Simulation summary

In experiments on CaH2 (Pnma), a = 5.925, b = 3.581, c = 6.776 Å (diffraction, on the paper's own axes). At the HSE06 level, cotunnite-type CaH2 (space group Pnma) shows an a-axis lattice constant of 5.899 angstrom, a lattice parameter b of 3.567 angstrom and a length of lattice vector c of 6.755 angstrom.
According to LDA, CCr2Ga (space group P6_3/mmc, hexagonal) has a C33 of 393 GPa, a C44 of 156 GPa and a C66 of 138 GPa.
Experiment gives TiO2 (P42/mnm) a band gap of 3.0 eV (rutile). According to HSE06, rutile TiO2 (space group P42/mnm) has a theoretical band gap of 3.44 eV.
Measurements on Bi4GeTe7 (P-3m1) find a formation enthalpy of -191 kJ/mol. At the PBE0 level, Bi4GeTe7 (space group P-3m1) shows a formation enthalpy of -0.22 eV/atom.
Experiment gives BeSiN2 (Pna21) a = 4.977, b = 5.747, c = 4.674 Å (diffraction, on the paper's own axes). According to revPBE+D3, orthorhombic BeSiN2 (space group Pna21) has an a-axis lattice constant of 4.944 angstrom, a lattice parameter b of 5.704 angstrom and a length of lattice vector c of 4.645 angstrom.
Measurements on C4K2N4Zn (Fd-3m) find a formation enthalpy of -100 kJ/mol (298 K). According to HSE06, cyanospinel C4K2N4Zn has a formation enthalpy of -0.14 eV/atom.
According to r2SCAN+rVV10, MnWO4 (space group P2/c) has a theoretical band gap of 1.81 eV.
According to vdW-DF2, triclinic CuO4W (space group P-1, triclinic) has a C33 of 150 GPa, a C44 of 61.9 GPa and a C66 of 57.7 GPa.